Q: What does B3PW91 give for AlGa2N3 in P63mc?
A: The theoretical smallest valence-to-conduction band gap at the same k-point is 4.194 eV.
Experimentally, AlGa2N3 (alloy, P63mc) has a band gap of 4.09 eV (film, photoluminescence peak).

Task: estimate the SCAN+rVV10 result for silicon disulfide in Pna21 (biaxially strained by +1.5% in the (001) plane).
Answer: theoretical smallest valence-to-conduction band gap at the same k-point 3.642 eV

Q: What does DFT-LDA give for Zn2Cd3Se2Te3 in R3m (+1.5% biaxial strain in (0001), no Poisson relaxation)?
A: The theoretical smallest valence-to-conduction band gap at the same k-point is 0.150 eV.

Q: What does HSE06 hybrid DFT give for PtCs2Cl2Br2 in Pmm2 (biaxially strained by -2% in the (001) plane)?
A: The theoretical smallest valence-to-conduction band gap at the same k-point is 3.354 eV, the elastic strain energy is 2.263 meV/atom and the average in-plane normal stress (+ tensile, − compressive) is -0.458 GPa.

Q: What does HSE06 hybrid DFT give for cubic double perovskite barium zinc tungstate?
A: The theoretical smallest valence-to-conduction band gap at the same k-point is 4.556 eV.

Q: What does evGW@r2SCAN give for silver gallium telluride in I-42d (uniaxial [110] strain of -2.25%, laterally clamped)?
A: The theoretical smallest valence-to-conduction band gap at the same k-point is 1.406 eV.
As measured, unstrained AgGaTe2 (chalcopyrite, I-42d) has a band gap of 1.32 eV (298 K, direct).

Task: estimate the LDA (VWN) result for Li4IClBr2 in I-4.
Answer: theoretical smallest valence-to-conduction band gap at the same k-point 4.313 eV

Q: What does HSE06 hybrid DFT give for Al2GaP3 in P3m1 (-3.6% biaxial strain in (0001), no Poisson relaxation)?
A: The theoretical smallest valence-to-conduction band gap at the same k-point is 3.388 eV.

Q: What does TASK give for ordered Si0.5Ge0.5O2 in P2/c?
A: The theoretical smallest valence-to-conduction band gap at the same k-point is 5.357 eV.

Q: What does SCAN+rVV10 give for Li2KF3 in Immm (biaxially strained by -1.6% in the (010) plane)?
A: The theoretical smallest valence-to-conduction band gap at the same k-point is 8.106 eV.

Q: What does revPBE0+SOC give for HfMgF6 in R-3?
A: The theoretical smallest valence-to-conduction band gap at the same k-point is 10.63 eV, the GH is 36.94 GPa, the isotropic Young's modulus in the Voigt–Reuss–Hill (VRH) scheme is 94.43 GPa, the elastic stiffness constant C11 is 117.4 GPa, the elastic stiffness constant C12 is 37.69 GPa and the elastic stiffness constant C13 is 56.75 GPa.

Task: estimate the HSE06 hybrid DFT result for Ga3AlSb2P2 in Cmm2.
Answer: theoretical smallest valence-to-conduction band gap at the same k-point 0.961 eV

Q: What does DFT-LDA give for YCuOSe in P4/nmm (at 10 GPa)?
A: The theoretical smallest valence-to-conduction band gap at the same k-point is 1.845 eV.
Measurements on YCuOSe (P4/nmm) at ambient pressure find an optical gap of 2.58 eV (polycrystal, bulk sample).

Task: estimate the DFT (PBEsol) result for Sr3AsSb in Pmmn (at the lattice parameters of Sr3AsBi).
Answer: theoretical smallest valence-to-conduction band gap at the same k-point 0.868 eV

Task: estimate the r2SCAN meta-GGA result for Rb3LaBr6 in C2/m (on the lattice of Rb3LaCl6).
Answer: theoretical smallest valence-to-conduction band gap at the same k-point 4.924 eV

Task: estimate the HLE17 result for ordered Mg0.75Zn0.25O in P-6m2.
Answer: theoretical smallest valence-to-conduction band gap at the same k-point 4.025 eV

Q: What does DSH give for ZrMgNa2S4 in P2/m?
A: The theoretical smallest valence-to-conduction band gap at the same k-point is 2.611 eV.

Q: What does r2SCANh give for YAgSe2 in C2?
A: The theoretical smallest valence-to-conduction band gap at the same k-point is 2.962 eV.

Task: estimate the r2SCAN meta-GGA result for Al2B2P3As in P3m1.
Answer: theoretical smallest valence-to-conduction band gap at the same k-point 0.586 eV

Task: estimate the DD-RSH-CAM result for SnMgP2 in I-42d (uniaxial [110] strain of +1.2%).
Answer: theoretical smallest valence-to-conduction band gap at the same k-point 2.079 eV

Q: What does HSE12s+SOC give for stannite HgCu2GeS4 in I-42m (applied [001]–[110] shear of +3.38%)?
A: The theoretical smallest valence-to-conduction band gap at the same k-point is 1.422 eV, the elastic strain energy is 2.901 meV/atom and the shear stress component is 1.360 GPa.
In experiments on unstrained HgCu2GeS4 (high-temperature orthorhombic, Pmn21), the band gap is 1.6 eV.

Task: estimate the HSE06 hybrid DFT result for CaKRbH4 in I4mm (applied [001]–[100] shear of +5.4%).
Answer: theoretical smallest valence-to-conduction band gap at the same k-point 4.478 eV, elastic strain energy 2.267 meV/atom and shear stress component 0.654 GPa

Q: What does DFT (PBEsol) give for rocksalt strontium selenide in Fm-3m (biaxially strained by -1.2% in the (001) plane)?
A: The theoretical smallest valence-to-conduction band gap at the same k-point is 2.557 eV.
Experiment gives unstrained SrSe (NaCl structure, Fm-3m) a smallest direct gap of 4.47 eV (2 K, at X).

Task: estimate the GW (G0W0 from r2SCAN) result for Al2GaSb3 in I-4m2 (at a pressure of 0.5 GPa).
Answer: theoretical smallest valence-to-conduction band gap at the same k-point 1.537 eV